First-principles data

According to DFT-r2SCAN, NiZr2 (space group #62) has a heat of formation of -0.27 eV atom⁻¹. In experiments on NiZr2 (I4/mcm), the formation enthalpy is -93.61 kJ/mol, or -0.3234 eV/atom (298 K, direct synthesis calorimetry).

At the r2SCAN+rVV10 level, Tl2Rb2Se2S (space group #12) shows a mean Bader charge on rubidium atoms of 0.81 e, a mean Bader charge on thallium atoms of 0.56 e, a mean Bader charge on selenium atoms of -0.91 e and a mean Bader charge on sulfur atoms of -0.92 e.

At the DFT-HSE06 level, BaSnO3 (space group P21/c) shows a calculated VBM–CBM gap of 4.10 eV. Experiment gives BaSnO3 (cubic perovskite, Pm-3m) a band gap of 2.95 eV (single crystal, optical transmission).

According to r2SCAN+rVV10, KCu2RuBr8 (space group P-1) has an atomic volume of 28.1 Å3/atom.